| crystal | symmetry | case | functional | remark | result | measured |
|---|---|---|---|---|---|---|
| Cu2GaAlSe4 | Aem2 | - | DFT-HSE06 | - | theoretical bandgap energy 0.83 eV | CuAl0.5Ga0.5Se2 (alloy): band gap 2.21 eV (single crystal, 10 K, from A exciton series, wavelength-modulated reflectivity) |
| tetragonal RuIn3 | #136 | biaxial ε_∥ = +0.75%, (110) plane | DFT-PBEsol | - | atomic volume 22.2 Å³ per atom | - |
| C6H4Br2O2S | Pc | -1% biaxial strain in the (001) plane | HSE06+D3(BJ) | - | electron effective mass m* 0.97 m0 | - |
| trigonal Ge6SSeTe4 | #164 | - | WC | doubtful: the gap is so narrow that the bands may be inverted | hole eff. mass (directional harmonic avg.) 0.028 m0 | - |
| orthorhombic AlB2N2As | #42 | - | DD-PBE0 | - | theoretical minimum direct band gap 1.761 eV | - |
| tetragonal Ba2SrSn2O7 | #139 | P = 15 GPa | DFT-r2SCAN | - | ΔV/V -8.855 % | - |
| monoclinic Sr2CuAuO4 | #12 | - | DFT-r2SCAN | - | atomic volume 15.1 Å³ per atom | - |
| hexagonal CsMnBr3 | #194 | biaxial ε_∥ = -2%, (0001) plane | DFT-PBEsol | not the ground state | perpendicular strain ε_⊥ along the (0001) normal 0.638 % | - |
| orthorhombic Y4AsSb2Se | #74 | Imma ordering, 46% unlike pairs | DFT (LDA) | - | N(E) within ~0.4 eV of E_F 0.270 states/eV per atom | - |
| Ti2Pt3 | Cmcm | - | PET-OMat-S (machine-learned potential) | without LO-TO splitting | highest optical phonon frequency at Γ 284 1/cm | - |
| monoclinic Y4CoCuPd | #10 | - | vdW-DF-cx | - | N(E) within ~0.4 eV of E_F 0.822 states/eV per atom | - |
| Ba2NiZn3Si2 | P3m1 | - | DFT-PBEsol | - | elastic modulus C33 67.18 GPa; elastic modulus C44 20.68 GPa; Poisson's ratio (Hill) 0.304; longitudinal sound velocity v_l (polycrystalline) 3.972 km s⁻¹; speed of sound (shear waves, polycrystal) 2.109 km s⁻¹; Debye temperature from elastic constants 250.9 K | - |
| tetragonal Hf8Ru3Au | #123 | - | DFT-r2SCAN | - | elastic modulus C44 82.43 GPa; Poisson's ratio (Hill) 0.281; longitudinal sound velocity v_l (polycrystalline) 4.266 km s⁻¹; speed of sound (shear waves, polycrystal) 2.355 km s⁻¹; Debye temperature from elastic constants 293.2 K | - |
| rhombohedral B6Sb | #166 | in the unit cell of B6As | DFT-PBEsol | without LO-TO splitting | highest optical phonon frequency at Γ 1129 1/cm | - |
| tetragonal CdSn3O4 | #107 | P = 4 GPa | MACE-MPA-0+D3(BJ) (machine-learned potential) | - | atomic volume 15.8 Å³ per atom | - |
| trigonal In4NAs3 | #156 | ε = +3% along [0001], all other strain components zero | DFT-r2SCAN | - | average nearest-neighbor distance ⟨d_NN⟩ 2.481 angstrom; minimum first-shell distance around N 2.187 angstrom; maximum first-shell bond length around nitrogen 2.444 angstrom | - |
| tetragonal PbCdSn2S4 | #139 | - | DFT-PBEsol | - | atomic volume 23.2 Å³ per atom | - |
| Zn2ScPN4 | I-4 | - | DFT-PBEsol | - | Debye temperature from elastic constants 567.8 K | - |
| tetragonal V3Co2Pt | #123 | - | DFT-PBEsol | - | incompressibility 257 GPa | - |
| rhombohedral MgCd3SeTe3 | #160 | - | SCAN+rVV10 | doubtful: it includes the strain energy of another functional's geometry | ΔH_f -0.65 eV/atom | - |
| orthorhombic HfZrTi2As2 | #65 | - | MACE-MPA-0 (machine-learned potential) | - | atomic volume 17.3 Å³ per atom | - |
| monoclinic Mg2Ni2Si3 | #12 | - | WC | doubtful: it includes the strain energy of another functional's geometry | ΔH_f -0.40 eV/atom | - |
| trigonal Ca3Al3Sn2TaO14 | #150 | - | MACE-MPA-0 (machine-learned potential) | - | elastic modulus C44 36.50 GPa; Poisson's ratio (Hill) 0.355; longitudinal sound velocity v_l (polycrystalline) 5.371 km s⁻¹; speed of sound (shear waves, polycrystal) 2.548 km s⁻¹; Debye temperature from elastic constants 360.2 K | - |
| CuCNS | P63mc | +3.38% shear strain between [0001] and [11-20] | SevenNet-l3i5 (machine-learned potential) | - | energy difference ΔE with respect to the unstrained lattice 0.434 meV atom⁻¹; stress in shear 0.237 GPa | - |
| Ge2Bi2Se5 | - | sheet, -0.5% biaxial strain in its plane | DFT (LDA) | doubtful | hole eff. mass (directional harmonic avg.) 0.716 m0 | - |
| Rh2Co3 | I4/mmm | at 2 GPa | DFT-PBEsol | - | atomic volume 11.6 Å³ per atom | - |
| triclinic C2H8ClNOPb | #2 | - | HSE06+D3(BJ) | - | ΔH_f -0.12 eV/atom | - |
| triclinic C24H12Cl4N4O2S8 | #2 | P = 1.5 GPa | r²SCAN+D3(BJ) | - | atomic volume 11.7 Å³ per atom | C24H12Cl4N4O2S8 (P-1) at ambient pressure: volume 13.26 Å³/atom (293 K, diffraction) |
| tetragonal Ba2In7Sn | #115 | [110] axis strained uniaxially by -1% | DFT-r2SCAN | - | a 5.060 angstrom; c 11.91 angstrom; crystallographic density D_x 6.518 g cm⁻³; average nearest-neighbor distance ⟨d_NN⟩ 3.087 angstrom; minimum first-shell distance around Sn 2.976 angstrom; maximum first-shell bond length around tin 2.976 angstrom | - |
| trigonal Sc3NiZn2 | #164 | P = 12 GPa | DFT-PBEsol | - | N(E) within ~0.2 eV of E_F 0.648 states/eV per atom | - |
| 3R graphite (C) | - | [1-100] axis strained uniaxially by +2.4% | DFT (LDA) | - | atomic volume 8.8 Å³ per atom | unstrained C (R-3m): volume 8.74 Å³/atom (diffraction) |
| orthorhombic InSeCl | #59 | in the unit cell of ScSeCl | HSE06+D3 | - | theoretical minimum direct band gap 1.562 eV; median photon energy of the optical transitions 6.604 eV | - |